TaMo2N3 (R32) by DFT (PBEsol) → volume 10.2 Å³/atom
orthorhombic Cd2SnZn2Te5 (Imm2) by DSH → calculated band gap 1.60 eV
orthorhombic Tl3IBr2 (Immm) by SevenNet-l3i5 (machine-learned potential) → lowest optical phonon at the zone centre (negative if imaginary) 19.15 cm⁻¹
monoclinic GaPV2O8 (C2/m) by SevenNet-l3i5 (machine-learned potential) (remark: without LO-TO splitting) → highest zone-center phonon 824 cm-1
tetragonal LaY2TiO (P4/mmm), constrained to the LaY2ZrO lattice by PBEsol+DMFT → largest lasting moment of a d shell in the paramagnet 0.834 μB, largest instantaneous moment of a d shell 1.831 μB, mass enhancement of the quasiparticles 1.409
chalcopyrite LiInS2 (I-42d) by PET-OMAD-S (machine-learned potential) → elastic constant C44 23.49 GPa, Poisson's ratio (Hill average) 0.321, longitudinal speed of sound in a polycrystal 4.132 km/s, transverse speed of sound in a polycrystal 2.122 km/s, elastic Debye temperature 251.0 K
tetragonal SrCa3Hg2Ge2 (P-4m2) by MACE-MPA-0 (machine-learned potential) → bulk modulus 37 GPa
rhombohedral Sc5AlSb6 (R3) by DFT-LDA → density of states within about 0.4 eV of the Fermi level 0.322 states/eV per atom
CrNi2Ag (P4/mmm), at 10 GPa by DFT (r2SCAN) → density of states within about 0.2 eV of the Fermi level 0.799 states/eV per atom, mean Fermi velocity 3.542 10⁵ m/s
SrCuGe2Si (I4mm) by N12 → formation energy -0.33 eV/atom
TmBi2S4Br (P4/mmm) by DFT (PBEsol) → density 6.546 g/cm³, mean distance to the nearest neighbour 2.820 Å, lattice constant a 4.566 Å, lattice constant c 9.676 Å, mean distance from the S site to its 4 nearest neighbours 2.742 Å
rhombohedral ordered Na0.5K0.5H (R3m) by DFT-LDA → lowest optical phonon at the zone centre (negative if imaginary) 76.17 cm⁻¹, mean electronic relative permittivity 3.224, long-wavelength refractive index (mean over directions) 1.796, birefringence (extraordinary less ordinary index) -0.021
Ag (Fm-3m), +1.6% uniaxial strain along [111], other dimensions held by DFT (r2SCAN) → mean distance to the nearest neighbour 2.902 Å, shortest distance from Ag to its first shell of neighbours 2.902 Å, longest distance from Ag to its first shell of neighbours 2.933 Å
trigonal HfMoS3Te (P3m1), (0001) in-plane biaxial strain of +1.6% by DFT-LDA → calculated band gap 0.00 eV
tetragonal ScAgSn2 (P4/mmm) by hybrid DFT (HSE06) → density of states within about 0.2 eV of the Fermi level 0.356 states/eV per atom
Ti3Nb2Zn (Cmmm) by LDA (VWN) → density of states within about 0.2 eV of the Fermi level 1.337 states/eV per atom
orthorhombic YSc6AlN8 (Cmmm) by DFT (r2SCAN) → hole mass (harmonic mean over directions) 0.366 m_e
Na8SeS3 (Pm-3m) by DFT (r2SCAN) → electron effective mass 0.30 m_e
HP1-SiS2, under uniaxial strain of +0.8% in the [010] direction by rVV10 → volume 23.2 Å³/atom [expt.: unstrained SiS2 (I-42d): volume = 21.34 Å³/atom (diffraction)]
SrAl2C2 (P-3m1) by DFT (PBEsol) (remark: without LO-TO splitting) → highest zone-center phonon 558 cm-1
monoclinic SnSi5 (P2/m) by DFT (r2SCAN) (remark: without LO-TO splitting) → highest zone-center phonon 501 cm-1
cubic Y2CuAl (Fm-3m) by rSCAN → formation energy -0.34 eV/atom
cubic Zn4SiGeO8 (F-43m) by DFT-LDA → mean electronic relative permittivity 4.199, long-wavelength refractive index (mean over directions) 2.049, birefringence (extraordinary less ordinary index) 0.000
Ga5PAs3Sb (R3m) by DFT (r2SCAN) → lowest optical phonon at the zone centre (negative if imaginary) 40.62 cm⁻¹, mean lattice thermal conductivity at 300 K 22.92 W/(m K), lattice thermal conductivity across the c axis at 300 K 26.53 W/(m K), mean lattice thermal conductivity at 300 K with a single isotope of each element 23.44 W/(m K)
hexagonal Mg4IrPdIn2 (P-6m2) by DFT (PBEsol) → bulk modulus 84 GPa
tetragonal Ca4GeSe5 (I4) by hybrid DFT (HSE06) → calculated band gap 2.84 eV
BaMgPd2In2 (P-3m1) by r2SCAN-L → formation energy -0.59 eV/atom
Pb2Sn2HgS5 (Cm), +0.75% biaxial strain in the (010) plane by r2SCAN+rVV10 → energy relative to the unstrained cell 0.876 meV/atom, mean in-plane stress, positive in tension 0.732 GPa
Sr2GeO4 (I4/mmm) by DFT (PBEsol) → static dielectric constant 17.2
tetragonal Cu2GaBS4 (I-4), under uniaxial strain of +3% in the [100] direction by r2SCAN+SOC → calculated band gap 2.10 eV
Nb5Al3 (Cmmm) by HISS → density of states within about 0.2 eV of the Fermi level 0.491 states/eV per atom
orthorhombic ordered Ga0.2Sc0.8N (Imm2) by mBEEF (remark: doubtful) → electron effective mass 0.99 m_e